Simulation summary

LDA run on face-centered cubic Au finished: bulk modulus = 195 GPa [measured: bulk modulus = 171 GPa (fcc, 298 K, from elastic constants)]
r2SCAN+rVV10 run on CsCl-type HfRu finished: bulk modulus = 216 GPa
PET-OMat-S (machine-learned potential) run on Al2 Fe2 Hf1 Zr1 (P-62m, #189) finished: bulk modulus = 135 GPa
PET-OMat-S (machine-learned potential) run on Pb2CGe (P-4m2) finished: bulk modulus = 54 GPa
PBEsol run on Ba2LaTaS6 (Fm-3m), at 4 GPa finished: bulk modulus = 85 GPa
BLYP run on Cd1 O2 Zn1 (P3m1, #156) finished: bulk modulus = 96 GPa
PBEsol run on N1 V1 (Fm-3m, #225) finished: bulk modulus = 346 GPa [measured: N1 V1 (Fm-3m): bulk modulus = 268 GPa (single crystal, film, Voigt-Reuss-Hill average of measured single-crystal elastic constants)]
PET-OMat-S (machine-learned potential) run on As1 Cr2 Ga1 (P21, #4) finished: bulk modulus = 100 GPa
PBE run on Ta1 Zn2 (Fd-3m, #227) finished: bulk modulus = 154 GPa
revPBE run on rock-salt InN (Fm-3m, #225) finished: bulk modulus = 150 GPa [measured: bulk modulus = 170 GPa (rocksalt)]
MACE-MPA-0 (machine-learned potential) run on Cd1 In4 O8 Zn1 (F-43m, #216) finished: bulk modulus = 130 GPa
PET-MAD-S 1.6 (machine-learned potential) run on Hf1 N4 Nb1 Ti2 (P2/m, #10) finished: bulk modulus = 245 GPa
MACE-MPA-0 (machine-learned potential) run on La5 O9 Y1 (R3, #146) finished: bulk modulus = 110 GPa
MACE-MPA-0 (machine-learned potential) run on As4 Ga1 Sc3 (P3m1, #156), on the lattice of In3GaAs4 finished: bulk modulus = 55 GPa
MACE-MPA-0 (machine-learned potential) run on Cr1 N4 Nb2 Ta1 (R-3m, #166) finished: bulk modulus = 294 GPa
SevenNet-0 (machine-learned potential) run on Sb7 W3 (Im-3m, #229) finished: bulk modulus = 121 GPa
PBE run on Lu (Fm-3m, #225) finished: bulk modulus = 44 GPa [measured: Lu (P63/mmc): bulk modulus = 48 GPa (polycrystal, 298 K)]
PET-OMat-S (machine-learned potential) run on IrV2NbO8 (C2/m) finished: bulk modulus = 212 GPa
PBE run on H4 Li2 Ni1 (I4/mmm, #139) finished: bulk modulus = 31 GPa
WC run on Be2Zn3S3Se2 (R3m) (remark: doubtful) finished: bulk modulus = 76 GPa
PBEsol run on Al1 O3 Sc1 (Cm, #8) finished: bulk modulus = 163 GPa [measured: Al1 O3 Sc1 (orthorhombic perovskite, Pnma): bulk modulus = 232 GPa (298 K)]
GFN1-xTB (tight binding) run on Si5C4Sn (R3m) finished: bulk modulus = 173 GPa
PET-OMat-S (machine-learned potential) run on Ru1 Si1 (P213, #198), on the lattice of CoSi finished: bulk modulus = 514 GPa
PBEsol run on InGaO3 (P63/mmc) finished: bulk modulus = 186 GPa
MACE-MPA-0 (machine-learned potential) run on Ge1 Pt8 Si7 (Pm, #6) finished: bulk modulus = 187 GPa
MACE-MPA-0+D3(BJ) (machine-learned potential) run on Al1 Ga1 N3 Sc1 (P3m1, #156) finished: bulk modulus = 237 GPa
MACE-MPA-0 (machine-learned potential) run on Ag2 Cd1 Li1 (Fm-3m, #225) finished: bulk modulus = 50 GPa
PBE run on hexagonal MoP finished: bulk modulus = 215 GPa [measured: bulk modulus = 213 GPa (WC-type hexagonal, powder, 300 K, high-pressure synchrotron XRD)]
r2SCAN+D3(BJ)-ATM+SOC run on Re1 S1 Te1 (P63mc, #186) finished: bulk modulus = 40 GPa
SevenNet-0 (machine-learned potential) run on C5 Si3 Ti2 (P3m1, #156) finished: bulk modulus = 211 GPa
PET-OMAD-S+D3(BJ) (machine-learned potential) run on Ga2PBr (R3m) finished: bulk modulus = 31 GPa
PBEsol run on wurtzite MgSe (P63mc, #186) finished: bulk modulus = 48 GPa [measured: MgSe (Fm-3m): bulk modulus = 62.8 GPa (powder, energy-dispersive X-ray diffraction under pressure)]